At the r²SCAN+rVV10 level, a Cr2Hf(10-10) slab in P63/mmc (4.3 Å thick film) shows a work function of 3.65 eV. At the PBE+D3(BJ) level, a 2D sheet of HfSTe in P3m1 (4L) shows a cleavage energy of 0.45 J/m2. At the DFT-HSE06 level, a R8 Si(11-20) slab in R-3 (7.0 Å thick hydrogen-passivated film) shows a calculated band gap of 1.92 eV. Experiment gives bulk Si (diamond structure, Fd-3m) a band gap of 1.12 eV. At the revPBE+D3 level, MgSiO3 in R32 shows a formation energy of -2.63 eV/atom. Experimentally, MgSiO3 (I) has a formation enthalpy of -1548.9 kJ/mol (298.15 K, HF solution calorimetry). According to DFT-HSE06, Vac(S)^{0} in YLiS2 in R-3m (periodic cell with 28 atoms) has a calculated widest gap near the Fermi level of 2.341 eV and a calculated gap between filled and empty levels of 0.534 eV. According to DFT-PBEsol, an AlNi(11-20) slab in R-3m (9.5 Å thick film) has a surface energy of 1.94 J/m2. At the PET-MAD-S 1.6 (machine-learned potential) level, TiZrSiGe in P21/m shows a formation energy of -0.80 eV/atom. According to HSE06@PBE, a chalcopyrite CdGeP2(110) slab (6.1 Å thick film) has a calculated band gap of 1.18 eV. In the lab, bulk CdGeP2 (chalcopyrite, I-42d) shows a band gap of 1.8 eV (298 K). At the DFT (LDA) level, a 2D sheet of 2H-MoTe2 (3L) shows an ionization energy of 5.04 eV. Measurements on MoTe2 (P63/mmc) find an ionisation energy of 4.9 eV ((0001) face, photoemission). According to revPBE, Si3Ge3N8 in R-3m has a mean electron effective mass of 0.33 m_e. At the SevenNet-0 (machine-learned potential) level, the (001) surface of YNbO4 in P2/c (13.1 Å film) shows a surface energy of 0.85 J/m2. At the DFT-PBEsol level, a CoIr(001) slab in C2/m (4.3 Å thick film) (remark: doubtful) shows a spin polarisation near the Fermi level of 0.95 %. At the PBEsol+D3(BJ) level, a GaP(110) slab (17.3 Å thick film) shows an ionization energy of 5.31 eV. In experiments on the (110) surface of GaP (F-43m), the ionisation energy is 6.01 eV ((110) face). At the DFT-PBE level, As(P)^{0} in In3P2As in Cm (30-atom cell, μ_i = μ_i(pure element)) (remark: doubtful) shows a formation energy of 0.01 eV. At the DFT-PBEsol level, Sr3LiSbO6 in R-3c shows a formation energy of -2.51 eV/atom. At the LAK level, a (100) film of Al2O3 (about 12 Å thick) shows an ionization energy of 7.33 eV. At the r²SCAN+rVV10 level, a sheet of HgSO4 in Pmn21 (1 layer) shows a formation energy of -1.08 eV/atom. At the vdW-DF2 level, SnVS2Se2 in C2/m shows a density of states within about 0.2 eV of the Fermi level of 0.581 states/eV per atom, a spin polarisation near the Fermi level of 51.57 % and a largest spin moment on one atom of 1.051 μB. According to PBE0@PBE, Ag2AlGaTe4 in I-4 has a calculated band gap of 2.00 eV. At the CHGNet 0.3.0 (machine-learned potential) level, a neutral C interstitial in graphite (C) in P63/mmc (48-atom cell, from the pure elements) (remark: doubtful: it includes the strain energy of another functional's geometry) shows a formation energy of 6.55 eV. At the PET-MAD-S 1.6 (machine-learned potential) level, TiHfGe2Si2 in F222 shows a volume of 15.9 Å³/atom. At the DFT-r2SCAN level, Ge shows a longitudinal speed of sound in a polycrystal of 5.281 km/s, a transverse speed of sound in a polycrystal of 3.236 km/s and an elastic Debye temperature of 374.4 K. When it is measured, the longitudinal speed of sound is 5400 m/s, or 5.4 km/s, the transverse speed of sound is 3.26 km/s and the Debye temperature is 374 K (pure). According to DFT (LDA), NiFe3B4 in Pm has a density of states within about 0.4 eV of the Fermi level of 0.672 states/eV per atom, a spin polarisation near the Fermi level of -49.35 % and a largest spin moment on one atom of 0.879 μB. According to DFT (LDA), a CsI3(010) slab in Pnma (17.0 Å thick film) has an electron affinity of 4.16 eV.